In experiments on YCu2 (Imma), the volume is 18.07 Å³/atom (diffraction). YCu2 (Imma) was studied in DFT-r2SCAN, where its mean atomic volume equals 17.7 Å3/atom.